As measured, Sn (Fd-3m) has a volume of 34.19 Å³/atom (diffraction). GFN1-xTB (tight binding) gives gray tin (Sn) a volume of 34.4 Å^3/atom. r2SCAN predicts that Mg1 Se5 Sn4 (R-3m) (under biaxial strain of -1% in the (0001) plane) has a volume of 25.8 Å^3/atom. HSE06 predicts that As4 Ca3 Cd2 Cu2 (P-3m1) has a volume of 21.9 Å^3/atom. rVV10 predicts that S2 Sn1 Te2 Zr1 (Cm) has a volume of 28.8 Å^3/atom. PBEsol predicts that Al1 Cu1 Y2 (Fm-3m) has a volume of 21.9 Å^3/atom. PET-MAD-S 1.6 (machine-learned potential) predicts that HfAlC2 (P4/mmm) (+1.2% uniaxial strain along [001]) has a volume of 11.3 Å^3/atom. HSE06+D3(BJ) predicts that MgV2O2F8 (C2/m) has a volume of 14.0 Å^3/atom. PET-OMAD-S (machine-learned potential) gives Mg1 Zn2 Zr1 (Amm2) a volume of 17.6 Å^3/atom. Measurements on Ba1 S2 (C2/c) find a volume of 29.04 Å³/atom (diffraction). LDA gives Ba1 S2 (Immm) a volume of 28.3 Å^3/atom. SCAN gives B4 Mo1 (P6_3/mmc) a volume of 8.2 Å^3/atom. HSE06 gives Pb2Cd2S3Te (Pm) a volume of 30.6 Å^3/atom. HSE12s gives Hf1 N1 V2 (P4/nmm) a volume of 12.6 Å^3/atom. r2SCAN predicts that Cu3 Ni1 (Cmmm) has a volume of 11.1 Å^3/atom. Measurements on Ge1 O2 (P42/mnm) find a volume of 9.26 Å³/atom (diffraction). rigid-ion Morse (force field) gives Ge1 O2 (I4/m) a volume of 11.6 Å^3/atom. AM05 predicts that γ′-Ni3Al (Pm-3m) has a volume of 10.9 Å^3/atom. PET-OMat-S (machine-learned potential) gives Ag1 Cu1 La1 Sc1 (F-43m) a volume of 22.8 Å^3/atom. PBEsol gives Ag1 Al2 Ni1 Ru1 (I4mm) (under biaxial strain of +0.75% in the (001) plane) a volume of 13.5 Å^3/atom. Experimentally, LaOF (P4/nmm) has a volume of 16.32 Å³/atom (diffraction). LDA predicts that tetragonal LaOF (P4/nmm) has a volume of 15.5 Å^3/atom. PBEsol gives ordered Cs2Si0.5Ge0.5S3 (Cm) (P = 8 GPa) a volume of 25.1 Å^3/atom. LDA gives B2 PdIn (under biaxial strain of +2% in the (111) plane) a volume of 17.2 Å^3/atom. r2SCAN0 predicts that Ag2Cu2TiTe4 (I-42m) has a volume of 26.8 Å^3/atom. r2SCAN gives Ni1 Si2 Y2 Zn1 (Pmm2) (P = 5 GPa) a volume of 18.1 Å^3/atom. PET-OMat-S (machine-learned potential) predicts that MgPb2S3 (Immm) has a volume of 24.1 Å^3/atom. SevenNet-0 (machine-learned potential) gives Fe1 In1 Rh2 (R-3m) (under biaxial strain of +1% in the (0001) plane) (remark: not the ground state) a volume of 15.5 Å^3/atom.